{"compound": "Sn3S2Se4", "space_group": "C2/m", "system": "sheet, 2 layers", "method": "r2SCAN+D3(BJ)", "harmonic average of the effective mass of holes over crystal directions [mₑ]": 0.360}
{"compound": "AgCu3O2", "space_group": "R-3m", "method": "PBE", "harmonic average of the effective mass of holes over crystal directions [mₑ]": 0.578}
{"compound": "GaS", "space_group": "P-6m2", "method": "PBE+D3(BJ)", "harmonic average of the effective mass of holes over crystal directions [mₑ]": 0.395}
{"compound": "ilmenite NaSbO3", "space_group": "R-3", "method": "RPBE", "remark": "doubtful", "harmonic average of the effective mass of holes over crystal directions [mₑ]": 5.353}
{"compound": "ordered Sn0.0625Ge0.0625Si0.875", "space_group": "Amm2", "method": "revPBE", "harmonic average of the effective mass of holes over crystal directions [mₑ]": 0.206}
{"compound": "SnPtS4", "space_group": "P2/m", "method": "r2SCAN+rVV10", "harmonic average of the effective mass of holes over crystal directions [mₑ]": 0.505}
{"compound": "InGaAl3Sb5", "space_group": "Cm", "method": "r2SCAN", "harmonic average of the effective mass of holes over crystal directions [mₑ]": 0.159, "energy of mixing ΔE_mix (reference states: Ga2Al3Sb5 and In2Al3Sb5, both in space group Imm2) [meV/atom]": 1.987}
{"compound": "Ga2TeSe", "space_group": "P3m1", "method": "LDA", "remark": "doubtful: the gap is so narrow that the bands may be inverted", "harmonic average of the effective mass of holes over crystal directions [mₑ]": 0.155}
{"compound": "3R-WS2", "space_group": "R3m", "method": "PBE", "harmonic average of the effective mass of holes over crystal directions [mₑ]": 0.668, "experimental value": "WS2 (single-layer 2H, P63/mmc): hole mass 0.45 m_e (monolayer, doped, 85 K, ARPES)"}
{"compound": "SrBiSbO6", "space_group": "P312", "method": "r2SCAN+rVV10", "harmonic average of the effective mass of holes over crystal directions [mₑ]": 3.829, "GH [GPa]": 44.39, "aggregate Young's modulus Y (VRH) [GPa]": 115.3, "maximum phonon frequency at Γ (simulation cell) [cm^-1]": 647.5, "energy of mixing ΔE_mix (reference states: SrSb2O6 and SrBi2O6, both in space group P-31m) [meV/atom]": 3.944, "ν_VRH": 0.298}
{"compound": "Sr2AlIn3S8", "space_group": "Pm", "method": "WC", "remark": "doubtful", "harmonic average of the effective mass of holes over crystal directions [mₑ]": 0.939}
{"compound": "1T-HfS2", "space_group": "P-3m1", "system": "sheet, 1 layer", "method": "LDA", "harmonic average of the effective mass of holes over crystal directions [mₑ]": 0.234}
{"compound": "SrMgSnZrO6", "space_group": "I-4", "method": "PBE", "harmonic average of the effective mass of holes over crystal directions [mₑ]": 1.379}
{"compound": "YSc3AlInN6", "space_group": "Pmm2", "method": "PBEsol", "harmonic average of the effective mass of holes over crystal directions [mₑ]": 0.441}
{"compound": "pseudobrookite-type Al2TiO5", "method": "AM05+U", "harmonic average of the effective mass of holes over crystal directions [mₑ]": 1.057}
{"compound": "GaTeCl", "space_group": "Pnnm", "method": "r2SCAN+D3(BJ)-ATM", "harmonic average of the effective mass of holes over crystal directions [mₑ]": 0.375}
{"compound": "ordered AlP0.2As0.8", "space_group": "I-4m2", "method": "LDA", "harmonic average of the effective mass of holes over crystal directions [mₑ]": 0.248}
{"compound": "In3Ga5Al2Sb10", "space_group": "Pm", "method": "r2SCAN+D3(BJ)", "remark": "doubtful: the gap is so narrow that the bands may be inverted", "harmonic average of the effective mass of holes over crystal directions [mₑ]": 0.069}
{"compound": "Pb2SnGeCl8", "space_group": "P2/m", "method": "PBE", "remark": "doubtful", "harmonic average of the effective mass of holes over crystal directions [mₑ]": 1.555}
{"compound": "BaSrZrTiO6", "space_group": "I-4", "method": "PBE", "remark": "doubtful", "harmonic average of the effective mass of holes over crystal directions [mₑ]": 1.294}
{"compound": "HfCl4", "space_group": "P2/c", "method": "r2SCAN+D3(BJ)", "remark": "doubtful", "harmonic average of the effective mass of holes over crystal directions [mₑ]": 1.719}
{"compound": "Cd2HfO4", "space_group": "Pbam", "method": "PBE", "harmonic average of the effective mass of holes over crystal directions [mₑ]": 1.151}
{"compound": "K2Y2S3O", "space_group": "Pm", "method": "PBEsol", "harmonic average of the effective mass of holes over crystal directions [mₑ]": 0.629, "GH [GPa]": 27.48, "aggregate Young's modulus Y (VRH) [GPa]": 67.98, "maximum phonon frequency at Γ (simulation cell) [cm^-1]": 392.1, "energy of mixing ΔE_mix (reference states: KYS2 and KYO2, both in space group R-3m) [meV/atom]": 56.04, "ν_VRH": 0.237}
{"compound": "Zn4Se2STe", "space_group": "Pmm2", "method": "PBE", "remark": "doubtful", "harmonic average of the effective mass of holes over crystal directions [mₑ]": 0.458}
{"compound": "Zr2Br7Cl", "space_group": "P1", "method": "PBE+D3(BJ)", "remark": "doubtful", "harmonic average of the effective mass of holes over crystal directions [mₑ]": 1.407}
{"compound": "PbF4", "space_group": "I4/mmm", "method": "r2SCAN+rVV10", "remark": "doubtful", "harmonic average of the effective mass of holes over crystal directions [mₑ]": 3.575}
{"compound": "Zn4Te2SSe", "space_group": "Amm2", "method": "PBEsol", "harmonic average of the effective mass of holes over crystal directions [mₑ]": 0.203, "GH [GPa]": 26.89, "aggregate Young's modulus Y (VRH) [GPa]": 70.06, "maximum phonon frequency at Γ (simulation cell) [cm^-1]": 268.4, "energy of mixing ΔE_mix (reference states: Zn4S3Se and Zn4Te3Se, both in space group Amm2) [meV/atom]": 30.07, "ν_VRH": 0.303}
{"compound": "ordered GaP0.8As0.2", "space_group": "Cm", "method": "PBE", "harmonic average of the effective mass of holes over crystal directions [mₑ]": 0.171}
{"compound": "ScInAl2O6", "space_group": "R3", "method": "LDA", "remark": "doubtful", "harmonic average of the effective mass of holes over crystal directions [mₑ]": 2.101}
{"compound": "Cd3Ga2GeO8", "space_group": "Cm", "method": "PBE", "remark": "doubtful", "harmonic average of the effective mass of holes over crystal directions [mₑ]": 3.211}
{"compound": "Cd2Al3GaSe8", "space_group": "C2", "method": "PBEsol", "harmonic average of the effective mass of holes over crystal directions [mₑ]": 0.347, "energy of mixing ΔE_mix (reference states: CdGa2Se4 and CdAl2Se4, both in space group I-4) [meV/atom]": 0.180}
{"compound": "MoSeTe", "space_group": "R3m", "method": "PBEsol", "harmonic average of the effective mass of holes over crystal directions [mₑ]": 1.058}